Calculated properties

r2SCAN+SOC predicts that delta-Pd2Al3 in P-3m1 has a volume of 15.9 Å³/atom.
PET-OMAD-S (machine-learned potential) predicts that trigonal C2SiZr in P3m1 (-1.2% (0001) biaxial strain) has a volume of 13.1 Å³/atom.
PBEsol predicts that Rb2MnCl4Br2 in I4/mmm has a volume of 27.6 Å³/atom.
PET-OMAD-S (machine-learned potential) gives sulvanite-type Cu3Te4V in P-43m a volume of 24.6 Å³/atom.
BEEF-vdW gives monoclinic CNbSe2Ta in C2/m a volume of 18.5 Å³/atom.
PBEsol predicts that hexagonal AgIn6Pt in P-6m2 has a volume of 22.7 Å³/atom.
LDA gives hexagonal InZr2 in P63/mmc a volume of 20.9 Å³/atom.
HISS predicts that tetragonal MoPdZr2 in P4/mmm has a volume of 18.5 Å³/atom.
PBEsol predicts that rhombohedral Au3S3TaTe in R3m has a volume of 26.0 Å³/atom.
r2SCAN predicts that orthorhombic Ge2Sc in Cmcm (uniaxial strain ε = +1.2% along [001]) has a volume of 18.5 Å³/atom.
r2SCAN predicts that BaSrPd2Ga2 in P-3m1 has a volume of 25.9 Å³/atom.
r2SCAN predicts that tetragonal AlGa2PSb2 in I-4m2 has a volume of 21.2 Å³/atom.
PBEsol gives rhombohedral InSc2Se in R3m a volume of 21.8 Å³/atom.
PET-OMat-S (machine-learned potential) predicts that tetragonal GeSi2 in I41/amd has a volume of 21.4 Å³/atom.
PET-MAD-S 1.6 (machine-learned potential) gives cubic GeLiOsV in F-43m a volume of 13.1 Å³/atom.
r2SCAN predicts that chalcopyrite CuGaS2 (uniaxial strain ε = -1% along [110]) has a volume of 18.5 Å³/atom. When unstrained CuGaS2 (I-42d) is measured, the volume is 18.72 Å³/atom (diffraction).
PBEsol predicts that tetragonal Bi2Co2TiV in P-4m2 has a volume of 17.3 Å³/atom.
PET-MAD-S 1.6 (machine-learned potential) predicts that WRhCu2 in P4/mmm has a volume of 13.4 Å³/atom.
MACE-MPA-0 (machine-learned potential) predicts that LuZrN2 in R-3m has a volume of 12.6 Å³/atom.
OFR2 gives trigonal Be3CdTe6Zn2 in P3m1 a volume of 26.0 Å³/atom.
optB88-vdW predicts that triclinic Br4Ca in P-1 has a volume of 31.2 Å³/atom.
PET-OMat-S (machine-learned potential) gives rhombohedral ordered AlP0.4As0.2Sb0.4 in R3m (-3% (0001) biaxial strain) a volume of 23.8 Å³/atom.
r2SCAN gives cubic Mn8N in Fm-3m a volume of 13.7 Å³/atom.
HSE06 predicts that monoclinic Ge5S2SnTe4 in Cm has a volume of 26.4 Å³/atom.